Measurements on O2Si (phase not stated) find a band gap of 8.8 eV (approximate value). hybrid DFT (HSE06) predicts that orthorhombic tridymite (O2Si) (#20) has a calculated band gap of 7.38 eV. hybrid DFT (HSE06) predicts that cubic tungsten selenide WSe3 (#221) ((001) plane strained biaxially by +0.8%) has a calculated band gap of 0.00 eV. AM05 gives K2PtS2 (Cmc21) (at 4 GPa) a calculated band gap of 1.25 eV. DD-r2SCANH gives rhombohedral AsBr6Li2Tl (#148) a calculated band gap of 4.01 eV. When unstrained InSb (zinc blende, F-43m) is measured, the band gap is 0.23 eV (literature experimental data extrapolated to 0 K). DFT (r2SCAN) predicts that the indium antimonide InSb ((001) plane strained biaxially by +3%) has a calculated band gap of 0.00 eV. r2SCAN+SOC gives monoclinic Hg4SSe3 (#8) a calculated band gap of 0.00 eV. PBE0 predicts that orthorhombic tin silicide SnSi4 (#44) has a calculated band gap of 1.42 eV. hybrid DFT (HSE06) predicts that tetragonal beryllium zinc selenide BeZnSe2 (#115) (ε_[001] = -2%, uniaxial) has a calculated band gap of 3.54 eV. optB88-vdW predicts that monoclinic SSeTe2Ti2 (#6) has a calculated band gap of 0.00 eV. DD-RSH-CAM predicts that NbS2F2 (P-1) has a calculated band gap of 3.54 eV. DD-RSH-CAM+SOC gives monoclinic potassium aluminum indium oxide K2AlInO4 (#10) a calculated band gap of 6.13 eV. r2SCAN+D3(BJ) gives GeSn2S3Se3 (R3) a calculated band gap of 0.92 eV. DSH predicts that monoclinic GaIn3Sb4Se4 (#8) has a calculated band gap of 1.61 eV. SG4 gives V2CSn (R-3m) a calculated band gap of 0.00 eV. HSE06+D3(BJ) predicts that triclinic Bi3Br4S4Sb (#1) has a calculated band gap of 2.04 eV. hybrid DFT (HSE06) gives orthorhombic intermetallic Sr2Ag (#58) (at 4 gigapascals) a calculated band gap of 0.00 eV. rev-vdW-DF2 gives hexagonal lanthanum nickel copper silicide LaNiCuSi (#187) a calculated band gap of 0.00 eV. hybrid DFT (HSE06) predicts that trigonal Al3AsGaSb3 (#156) has a calculated band gap of 0.22 eV. DFT (LDA) predicts that hexagonal C2SiZr (#186) ((0001) plane strained biaxially by -2.25%) has a calculated band gap of 0.70 eV. HSE06+D3 gives monoclinic rhodium scandium bromide RhScBr6 (#5) (cell parameters taken from RhAlBr6) a calculated band gap of 2.98 eV. optB88-vdW gives monoclinic BiGeIn (#8) a calculated band gap of 0.00 eV. DFT (LDA) gives monoclinic Ge3S2Se2Sn2Te (#8) a calculated band gap of 0.33 eV. HISS predicts that rhombohedral indium gallium aluminum antimonide In2Ga3Al2Sb7 (#160) has a calculated band gap of 0.69 eV. hybrid DFT (HSE06) gives rhombohedral CuO6ScSi2 (#155) a calculated band gap of 3.02 eV. SG4 gives cubic cadmium zinc sulfide Cd3ZnS4 (#215) (at 1.5 gigapascals) a calculated band gap of 1.33 eV. rSCAN predicts that CdBi4Sb4Se (R3m) (on the lattice of CdIn4Sb4Se) has a calculated band gap of 0.00 eV. LC-ωPBE gives Sr2SSe (R3m) a calculated band gap of 8.13 eV. hybrid DFT (HSE06) gives orthorhombic intermetallic NbW (#65) (at 7.5 gigapascals) a calculated band gap of 0.00 eV. hybrid DFT (HSE06) predicts that full-Heusler AlRu2Ta (remark: doubtful) has a calculated band gap of 0.44 eV. DD-RSH-CAM predicts that monoclinic Ag2BaS2SeSiTe (#8) has a calculated band gap of 2.10 eV. hybrid DFT (HSE06) gives tetragonal Cd3Se2Te (#119) a calculated band gap of 1.31 eV. HISS predicts that tetragonal intermetallic V2Mn (#139) ((110) plane strained biaxially by -1%) has a calculated band gap of 0.00 eV.